First-principles data

crystal & space group & system & theory & remark & result & measured \\
\hline
sulphur (S) & P3$_1$21, #152 & - & PET-OMat-S (machine-learned potential) & - & Hill shear modulus 3.90 GPa; E$_{VRH}$ 9.63 GPa; elastic stiffness coefficient c$_{11}$ 3.30 GPa; elastic stiffness coefficient c$_{12}$ 0.89 GPa; elastic stiffness coefficient c$_{13}$ -0.39 GPa; elastic stiffness coefficient c$_{33}$ 84.34 GPa & S (Fddd): Young's modulus = 19.4 GPa; S (amorphous, glassy): shear modulus = 2.1 GPa (273 K) \\
MoNi & P4/mmm, #123 & - & MACE-MPA-0 (machine-learned potential) & - & Hill shear modulus 79.04 GPa; E$_{VRH}$ 213.6 GPa; elastic stiffness coefficient c$_{11}$ 365.4 GPa; elastic stiffness coefficient c$_{12}$ 171.2 GPa; elastic stiffness coefficient c$_{13}$ 181.5 GPa; elastic stiffness coefficient c$_{33}$ 353.2 GPa & - \\
ScGaAlN$_3$ & Cc, #9 & - & SevenNet-0+D3(BJ) (machine-learned potential) & - & Hill shear modulus 68.41 GPa; E$_{VRH}$ 181.6 GPa; Poisson's ratio (Voigt–Reuss–Hill average) 0.328; longitudinal sound velocity v$_l$ (polycrystalline) 7.903 km/s; isotropic aggregate V$_S$ 4.003 km/s; elastic Debye temperature θ$_D$ 585.0 K & - \\
MgCo3O4 & P2/m & - & rigid-ion Morse (force field) & doubtful & Hill shear modulus 96.03 GPa; E$_{VRH}$ 240.4 GPa; Poisson's ratio (Voigt–Reuss–Hill average) 0.252; longitudinal sound velocity v$_l$ (polycrystalline) 7.086 km/s; isotropic aggregate V$_S$ 4.081 km/s; elastic Debye temperature θ$_D$ 636.1 K & - \\
MnZn$_5$O$_6$ & Cm, #8 & - & MACE-MPA-0 (machine-learned potential) & not the ground state & Hill shear modulus 35.60 GPa; E$_{VRH}$ 97.66 GPa; Poisson's ratio (Voigt–Reuss–Hill average) 0.372; longitudinal sound velocity v$_l$ (polycrystalline) 5.788 km/s; isotropic aggregate V$_S$ 2.615 km/s; elastic Debye temperature θ$_D$ 376.3 K & - \\
hexagonal tungsten carbide & - & fixed WN cell & MACE-MPA-0 (machine-learned potential) & - & Hill shear modulus 286.2 GPa; E$_{VRH}$ 739.6 GPa; elastic stiffness coefficient c$_{11}$ 995.4 GPa; elastic stiffness coefficient c$_{12}$ 421.5 GPa; elastic stiffness coefficient c$_{13}$ 371.0 GPa; elastic stiffness coefficient c$_{33}$ 1021 GPa & unstrained WC (P-6m2): shear modulus = 262 GPa (298 K), Young's modulus = 695 GPa, C11 = 720 GPa (single crystal, ultrasonic pulse-echo), C12 = 254 GPa (single crystal, ultrasonic pulse-echo), C13 = 267 GPa (single crystal), C33 = 972 GPa (single crystal) \\
VTaGe2Si2 & C2 & - & SevenNet-0 (machine-learned potential) & - & Hill shear modulus 57.56 GPa; E$_{VRH}$ 154.3 GPa; Poisson's ratio (Voigt–Reuss–Hill average) 0.340; longitudinal sound velocity v$_l$ (polycrystalline) 5.429 km/s; isotropic aggregate V$_S$ 2.671 km/s; elastic Debye temperature θ$_D$ 363.2 K & - \\
Co & Fm-3m & - & DFT-PBEsol & doubtful & Hill shear modulus 120.4 GPa; E$_{VRH}$ 311.7 GPa; elastic stiffness coefficient c$_{11}$ 347.7 GPa; elastic stiffness coefficient c$_{12}$ 205.6 GPa; elastic stiffness coefficient c$_{44}$ 171.3 GPa; Poisson's ratio (Voigt–Reuss–Hill average) 0.295 & Young's modulus = 199.7 GPa (β (fcc), 298 K), C11 = 225 GPa (298 K), C12 = 160 GPa (298 K), C44 = 92 GPa (298 K), Poisson's ratio = 0.337 (β (fcc), 298 K); Co (P63/mmc): shear modulus = 76.5 GPa \\